1. tetragonal LiInO2, biaxially strained by +1.2% in the (001) plane: PBEsol lattice parameter a 4.391 angstrom, lattice constant c 9.106 angstrom, density 5.816 g/cm³, avg. NN distance rNN 2.171 angstrom, shortest O–X distance (X in the first shell) 2.162 angstrom, longest center-to-vertex distance in the O coordination polyhedron 2.199 angstrom [experimental value: unstrained LiInO2 (I41/amd): a = 4.312, c = 9.342 Å (single crystal, diffraction)]
2. SrTiPt2Ga2 (Imm2): PBE lattice parameter a 3.791 angstrom, unit cell dimension b 8.602 angstrom, lattice constant c 7.384 angstrom, density 9.173 g/cm³, avg. NN distance rNN 2.687 angstrom, shortest Sr–X distance (X in the first shell) 3.143 angstrom
3. orthorhombic ZnGeN2 (No. 46): PBEsol lattice parameter a 5.511 angstrom, unit cell dimension b 7.375 angstrom, lattice constant c 5.260 angstrom, density 5.158 g/cm³, avg. NN distance rNN 1.856 angstrom, smallest separation between any zinc atom and another atom 1.922 angstrom
4. Ta2O5 (Pmmn), -2.4% biaxial strain in the (001) plane: PBEsol lattice parameter a 3.753 angstrom, unit cell dimension b 12.70 angstrom, lattice constant c 3.930 angstrom, density 7.833 g/cm³, avg. NN distance rNN 1.871 angstrom, shortest Ta–X distance (X in the first shell) 1.831 angstrom [experimental value: unstrained Ta2O5 (α, tetragonal): density 8.37 g/cm³]
5. hexagonal elpasolite Cs2NaCrF6: PBE+U lattice parameter a 6.359 angstrom, lattice constant c 30.98 angstrom [experimental value: a = 6.231, c = 30.24 Å (12L elpasolite, Cs2NaCrF6 type)]
6. tetragonal ordered Zr0.75Ti0.25O2 (No. 115), under 2.5 GPa pressure: PBEsol lattice parameter a 3.520 angstrom, lattice constant c 10.24 angstrom, density 5.881 g/cm³, avg. NN distance rNN 2.025 angstrom, shortest Ti–X distance (X in the first shell) 1.980 angstrom, longest center-to-vertex distance in the Ti coordination polyhedron 1.980 angstrom
7. rutile SnO2: PBEsol lattice parameter a 4.769 angstrom, lattice constant c 3.212 angstrom, density 6.851 g/cm³, avg. NN distance rNN 2.066 angstrom [experimental value: a = 4.74, c = 3.19 Å (rutile), density 6950 kg/m³, or 6.95 g/cm³ (tetragonal, 293 K)]
8. rhombohedral B2NP (No. 160): PBE lattice parameter a 2.914 angstrom, lattice constant c 14.47 angstrom, density 3.118 g/cm³, avg. NN distance rNN 1.694 angstrom